{"formula": "tetragonal MnAu₁₄Sn", "sg": "P4/mmm, #123", "xc": "MACE-MPA-0 (machine-learned potential)", "polycrystalline shear modulus in the Voigt-Reuss-Hill approximation [GPa]": 15.70, "VRH-averaged elastic modulus E [GPa]": 45.13, "C11 [GPa]": 137.9, "C12 [GPa]": 104.9, "C13 [GPa]": 115.5, "C33 [GPa]": 136.8}
{"formula": "tetragonal Sc₄Zr₂Al₂SiC", "sg": "I4/mmm, #139", "xc": "DFT (LDA)", "electronic density of states near the Fermi level (within about 0.2 eV) [states/eV per atom]": 0.484}
{"formula": "tetragonal Ni₃Cd", "sg": "I4/mmm, #139", "xc": "BEEF-vdW", "electronic density of states near the Fermi level (within about 0.2 eV) [states/eV per atom]": 1.042, "electron spin polarization in an energy window around EF [%]": -56.28, "largest on-site spin moment [μB]": 0.354}
{"formula": "orthorhombic Mn₃PtPdNi₇", "sg": "Pmmm, #47", "xc": "DFT (PBEsol)", "volume [Å^3/atom]": 11.7}
{"formula": "monoclinic Hf₃SnO₂", "sg": "C2/m, #12", "xc": "hybrid DFT (HSE06)", "volume [Å^3/atom]": 15.9}
{"formula": "CsNaPo", "sg": "P4/nmm", "xc": "PET-MAD-S 1.6 (machine-learned potential)", "remark": "without LO-TO splitting", "top zone-centre optical mode [cm⁻¹]": 166}
{"formula": "triclinic scandium thiophosphate (ScPS₄)", "sg": "P1̄, #2", "case": "(001)-plane biaxial strain: -1.5%", "xc": "HSE06+D3(BJ)", "calculated energy band gap [eV]": 2.78}
{"formula": "tetragonal Fe₆Ga₂N", "sg": "P4/mmm, #123", "case": "(001)-plane biaxial strain: +0.8%", "xc": "DFT (PBEsol)", "a-axis lattice constant [Å]": 3.733, "c lattice constant [Å]": 6.967, "mass density [g/cm³]": 8.356, "mean nearest-neighbor separation [Å]": 2.151, "minimum distance from Ga to its nearest neighbors [Å]": 2.537, "longest Ga–X distance (X = first-shell neighbor) [Å]": 2.642}
{"formula": "monoclinic ordered Sn₀.₂₅Ge₀.₇₅Se₀.₇₅Te₀.₂₅", "sg": "Pm, #6", "case": "(001)-plane biaxial strain: +1.2%", "xc": "DFT (LDA)", "remark": "doubtful", "conduction-band effective mass [m₀]": 0.23}
{"formula": "tetragonal TiIrRhAl", "sg": "I4̄m2, #119", "case": "lattice fixed to that of TiIrRhGa", "xc": "DFT (r2SCAN)", "mean nearest-neighbor separation [Å]": 2.656, "mean distance d_avg of the 12 nearest atoms from the Al site [Å]": 2.734}
{"formula": "orthorhombic MnCo₂B₄", "sg": "Immm, #71", "case": "up-down-up-down spin configuration", "xc": "rMS-RPBEl", "net spin moment [μB per atom]": 0.00}
{"formula": "tetragonal BaAgPTe₄", "sg": "I4̄, #82", "xc": "B3LYP", "calculated energy band gap [eV]": 1.64}
{"formula": "Tl2CdSiS4", "sg": "I-42m", "case": "on the lattice of Tl2CdGeS4", "xc": "DFT (r2SCAN)", "conduction-band effective mass [m₀]": 0.41}
{"formula": "monoclinic W₅Te₈", "sg": "C2/m, #12", "case": "uniaxial strain ∥ [001]: +1.5%", "xc": "DFT (PBEsol)", "calculated energy band gap [eV]": 0.00}
{"formula": "monoclinic SnSi₄O₉", "sg": "C2, #5", "case": "at 3 gigapascals", "xc": "DFT (r2SCAN)", "volume [Å^3/atom]": 10.9}
{"formula": "InS", "sg": "Pnnm", "xc": "DFT (LDA)", "remark": "doubtful: it relaxed to a cell whose proportions differ from the given one's by over 8%", "median of the optical transition energies [eV]": 3.737}
{"formula": "tetragonal Pb₄SnSe₃Te₂", "sg": "I4mm, #107", "xc": "hybrid DFT (HSE06)", "volume [Å^3/atom]": 31.3}
{"formula": "SrAl2O4", "sg": "P21", "case": "-1% biaxial strain in the (010) plane", "xc": "PET-OMat-S (machine-learned potential)", "strain energy Es [meV atom⁻¹]": 1.330, "average in-plane stress (tensile positive) [GPa]": -1.509}
{"formula": "orthorhombic WInO₄", "sg": "Cmmm, #65", "case": "+2% [010] uniaxial strain, lateral dimensions fixed", "xc": "DFT (r2SCAN)", "calculated energy band gap [eV]": 0.00}
{"formula": "orthorhombic ordered YSc₀.₅Ga₀.₅N₂", "sg": "Fmmm, #69", "xc": "hybrid DFT (HSE06)", "calculated energy band gap [eV]": 1.62}
{"formula": "monoclinic BF₂", "sg": "P2₁/c, #14", "case": "at 0.5 gigapascals", "xc": "HSE06+D3", "volume [Å^3/atom]": 13.1, "lab value": "BF2 (P21/c) at ambient pressure: volume 14.07 Å³/atom (diffraction)"}
{"formula": "rhombohedral In₂Al₅As₆Bi", "sg": "R3m, #160", "xc": "SCAN+rVV10", "calculated energy band gap [eV]": 0.00}
{"formula": "Ti4Fe", "sg": "I4/m", "xc": "DFT (r2SCAN)", "a-axis lattice constant [Å]": 7.150, "c lattice constant [Å]": 3.001, "mass density [g/cm³]": 5.355, "mean nearest-neighbor separation [Å]": 2.551}
{"formula": "monoclinic C₄H₈N₂Te₄", "sg": "C2/m, #12", "xc": "r2SCAN+D3(BJ)", "average distance from the Te site to its first coordination shell [Å]": 2.105}